Calculated properties

SevenNet-l3i5 (machine-learned potential) run on Li2MgMn3O8 (R-3m) finished: cell volume per atom = 10.4 Å^3/atom
revPBE+D3(BJ) run on MgZnO2 (P3m1) finished: E_f = -2.01 eV atom⁻¹
MACE-MPA-0+D3(BJ) (machine-learned potential) run on Y4AsO4Cl (P2/m), uniaxial strain ε = -0.5% along [010] finished: cell volume per atom = 17.1 Å^3/atom
GGA-PBE run on W2MoSi6 (C222) finished: cell volume per atom = 13.6 Å^3/atom
PET-MAD-S 1.6+D3(BJ) (machine-learned potential) run on InAlGa2O6 (R3), uniaxial strain ε = +1% along [1-100] finished: cell volume per atom = 10.0 Å^3/atom
DFT-LDA run on θ-CuGa2 (P4/mmm), (001)-plane biaxial strain: +4.5% finished: mean density of states in a window of roughly ±0.2 eV centred on EF = 0.309 states/eV per atom, average in-plane stress (tensile positive) = 5.739 GPa
revPBE run on Sn4Ge3Si5 (Cm), (010)-plane biaxial strain: +1% finished: mean density of states in a window of roughly ±0.4 eV centred on EF = 0.065 states/eV per atom, E_strained − E_unstrained = 2.012 meV/atom, average in-plane stress (tensile positive) = 1.055 GPa
GGA-PBE run on Al3Ge (P6_3/mmc) finished: mean density of states in a window of roughly ±0.2 eV centred on EF = 0.464 states/eV per atom
GGA-PBEsol run on IrPtNi6Si8 (Pm) finished: mean density of states in a window of roughly ±0.4 eV centred on EF = 0.279 states/eV per atom
AM05 run on B20 NiSi finished: cell volume per atom = 11.1 Å^3/atom; vs measured: NiSi (Pnma): volume 12.10 Å³/atom (diffraction)
HSE03 run on PbHg5S6 (Pm) finished: calculated Eg = 0.76 eV
Stillinger-Weber (force field) run on Hg7S5Se2 (I-4m2) finished: C44 = 27.17 GPa, Poisson's ratio from the Hill-averaged bulk and shear moduli = 0.341, longitudinal wave speed cL in a polycrystal = 3.436 km/s, vt (polycrystal) = 1.688 km/s, Debye temperature derived from elastic moduli = 190.6 K
mBJ+SOC run on cubic KSnI3, lattice parameters set to RbSnI3 values finished: calculated Eg = 0.31 eV
r²SCAN run on SnTe2O6 (Pa-3) finished: calculated Eg = 4.30 eV
GGA-PBEsol run on WMoS3Se, 2D slab finished: calculated lowest direct bandgap = 1.805 eV
GGA-PBE run on Cr2CoB2 (Pnma) finished: magnetic moment = 0.00 μ_B/atom
GGA-PBEsol run on Cd2AsI (R3m) finished: E_f = -0.26 eV atom⁻¹
GGA-PBEsol run on Mg3Zn2O5 (R-3m), at 2 GPa finished: calculated lowest direct bandgap = 2.250 eV
GFN1-xTB (tight binding) run on Ti4CN3 (Pm-3m), at 10 GPa finished: minimum optical phonon frequency ω_min at the Γ point (imaginary modes negative) = 219.4 cm⁻¹
Stillinger-Weber (force field) run on Cd5Hg3S7Se (R3m), uniaxial strain ε = +4.5% along [0001] finished: cell volume per atom = 25.9 Å^3/atom
HSE run on Ge2HfTiO6 (Fm-3m) finished: calculated Eg = 2.87 eV
PBE+D3 run on KAuO2 (Cmcm), uniaxial strain ε = -1% along [001] (remark: doubtful: the k-points may have missed a band edge, or a crossing of bands) finished: CBM effective mass = 1.25 m_e
GGA-PBE run on PtNiGe2 (Pmc2_1), (001)-plane biaxial strain: +2.4% finished: unit-cell edge length a = 3.684 Å, length of lattice vector b = 6.206 Å, c = 5.472 Å, density = 10.59 g/cm3, average nearest-neighbour interatomic distance = 2.437 Å, minimum distance from Ge to its nearest neighbors = 2.420 Å
MACE-MPA-0 (machine-learned potential) run on Ni6BGa2 (P-62m) finished: compression modulus = 171 GPa